Simulation summary

We ran r2SCAN-L on BaMgPd2Zn2 (P-3m1) and found that its volume per atom is 22 A^3/atom.

When In3Al3P2As4 (P3m1, no. 156) is calculated with r2SCAN meta-GGA, the volume per atom is 25 A^3/atom.

When PtSBr2 (P21/m) is calculated with rVV10, the volume per atom is 25 A^3/atom.

When Hf2VC (hafnium vanadium carbide) (P63/mmc, no. 194) is calculated with HSE06 hybrid DFT, the volume per atom is 16 A^3/atom.

When BeCu2SnS4 (I-42m) is calculated with HSE06 hybrid DFT, the volume per atom is 19 A^3/atom.

When CdZnSeTe (Pmm2, no. 25) (biaxial ε_∥ = +2%, (001) plane) is calculated with PET-MAD-S 1.6 (machine-learned potential), the volume per atom is 29 A^3/atom.

When 2H-copper aluminum oxide (P63/mmc, no. 194) (biaxial ε_∥ = -3.6%, (11-20) plane) is calculated with MACE-MPA-0+D3(BJ) (machine-learned potential), the volume per atom is 10 A^3/atom. Experiment gives unstrained CuAlO2 (P63/mmc) a volume of 9.99 Å³/atom (diffraction).

When Mg6HfO8 (magnesium hafnium oxide) (Fm-3m, no. 225) is calculated with MACE-MPA-0 (machine-learned potential), the volume per atom is 11 A^3/atom.

We ran GGA-PBEsol on Nb2TaMo (Cmm2) and found that its volume per atom is 17 A^3/atom.

When Na6OTe2 (P-3m1, no. 164) is calculated with r2SCAN meta-GGA, the volume per atom is 23 A^3/atom.

When the Co-Ni-Mn compound Co3NiMn4 (Im-3m, no. 229) is calculated with MACE-MPA-0 (machine-learned potential), the volume per atom is 12 A^3/atom.

We ran r2SCAN meta-GGA on the Nb-Ru-Mo compound Nb2RuMo4 (R3m, no. 160) and found that its volume per atom is 16 A^3/atom.

When chalcopyrite ZnSnAs2 (I-42d) (-0.5% biaxial strain in the (001) plane) is calculated with GGA-PBEsol, the volume per atom is 25 A^3/atom. As measured, unstrained ZnSnAs2 (I-42d) has a volume of 25.04 Å³/atom (diffraction).

We ran GGA-PBEsol on Cd2Zn2SeTe3 (P3m1, no. 156) and found that its volume per atom is 29 A^3/atom.

We ran HSE06+D3(BJ) on AlSe2 (aluminum selenide) (P-1, no. 2) and found that its volume per atom is 24 A^3/atom.

We ran PET-MAD-S 1.6 (machine-learned potential) on Ga6AlSb7 (gallium aluminum antimonide) (R3m, no. 160) and found that its volume per atom is 29 A^3/atom.